{"compound": "RbCuBr3", "space_group": "Pbcn", "method": "r2SCAN", "remark": "not the ground state", "highest spin magnetic moment among all atomic sites [Bohr magnetons]": 0.500}
{"compound": "tetragonal lanthanum vanadate", "system": "tin at the vanadium position, 1 of 6 replaced", "method": "PBE", "highest spin magnetic moment among all atomic sites [Bohr magnetons]": 0.106}
{"compound": "Co2Sr2O5", "space_group": "P4/mmm, no. 123", "method": "PBE", "highest spin magnetic moment among all atomic sites [Bohr magnetons]": 2.106, "experiment": "SrCoO2.5 (Ima2): ordered moment = 3.12 μB (for Co, give or take 0.13, the larger of two, on the octahedral site, at 10 K, by neutron diffraction, on a powder)"}
{"compound": "ordered Zr0.5Ti0.5O2", "space_group": "I-4m2, no. 119", "system": "neutral zirconium-site vacancy, biaxial ε∥ = +1.6% on (001), 30 atoms/cell", "method": "PBE", "remark": "doubtful", "highest spin magnetic moment among all atomic sites [Bohr magnetons]": 1.010}
{"compound": "Bi2MnSe4", "space_group": "P-1, no. 2", "method": "PBEsol", "remark": "not the ground state", "highest spin magnetic moment among all atomic sites [Bohr magnetons]": 4.137, "experiment": "Bi2MnSe4 (C2/m): ordered moment = 3.45 μB (single crystal, for Mn, 4.2 K, single-crystal neutron diffraction)"}
{"compound": "rhombohedral chromium(III) chloride", "method": "mBJ", "highest spin magnetic moment among all atomic sites [Bohr magnetons]": 2.753, "experiment": "ordered moment = 2.86 μB (single crystal, for Cr, 5.5 K, single-crystal neutron diffraction)"}
{"compound": "ordered Ga0.5Al0.5P", "space_group": "P3m1, no. 156", "system": "neutral aluminum-site vacancy (site 3 of 3), 36-atom supercell", "method": "PBEsol", "highest spin magnetic moment among all atomic sites [Bohr magnetons]": 0.237}
{"compound": "hexagonal Gd2O3", "space_group": "P-3m1", "method": "PBE", "highest spin magnetic moment among all atomic sites [Bohr magnetons]": 6.884}
{"compound": "ReAgLiI6", "space_group": "R3, no. 146", "system": "atomically thin sheet, 1L", "method": "optB88-vdW", "highest spin magnetic moment among all atomic sites [Bohr magnetons]": 2.284}
{"compound": "CoF3", "space_group": "R-3c", "system": "(10-10) surface, 4.4 Å film", "method": "PBE+U", "remark": "not the ground state", "highest spin magnetic moment among all atomic sites [Bohr magnetons]": 3.197}
{"compound": "VScTe10", "space_group": "Amm2, no. 38", "system": "atomically thin sheet, 2L", "method": "LDA", "highest spin magnetic moment among all atomic sites [Bohr magnetons]": 0.813}
{"compound": "Al6InP7", "space_group": "Cm, no. 8", "system": "neutral phosphorus-site vacancy (site 5 of 7), 42-atom supercell", "method": "r2SCAN", "highest spin magnetic moment among all atomic sites [Bohr magnetons]": 0.075}